Simulation summary

DFT (PBEsol) predicts that Mg2GeN2 in P42/mbc has a magnetic moment per atom of 0.00 μB per atom. r2SCAN+rVV10 gives tetragonal Cl7Cs3Mg2 in No. 139 a magnetic moment per atom of 0.00 μB per atom. r2SCAN meta-GGA gives hexagonal CoGeMn in No. 186 (remark: the magnetic order is undecided) a magnetic moment per atom of 0.00 μB per atom. When CoGeMn (Pnma) is measured, the saturation moment per atom is 1.387 μB (polycrystal, 5 K, SQUID magnetometry). r2SCAN meta-GGA gives cubic AgBi8Pd7Y8 in No. 216 a magnetic moment per atom of 0.00 μB per atom. HSE06 hybrid DFT predicts that In12TaSb3O28 in C2/m has a magnetic moment per atom of 0.00 μB per atom. r2SCAN meta-GGA predicts that monoclinic Nd2O7Si2 in No. 14 (remark: 4f moments left out) has a magnetic moment per atom of 0.00 μB per atom. HSEsol gives triclinic AlAu12Bi16La11 in No. 1 a magnetic moment per atom of 0.00 μB per atom. r2SCAN+U predicts that triclinic Mg4Mn5O18Te3 in No. 2 (remark: the magnetic order is undecided) has a magnetic moment per atom of 0.17 μB per atom. r2SCAN meta-GGA predicts that tetragonal P3SeY4 in No. 139 has a magnetic moment per atom of 0.00 μB per atom. r2SCAN meta-GGA gives triclinic O13V7 in No. 2 a magnetic moment per atom of 0.45 μB per atom. r2SCAN meta-GGA predicts that Rb2Ta15O32 in R-3 has a magnetic moment per atom of 0.02 μB per atom. r2SCAN+rVV10 gives triclinic Co2Sn13 in No. 2 a magnetic moment per atom of 0.00 μB per atom.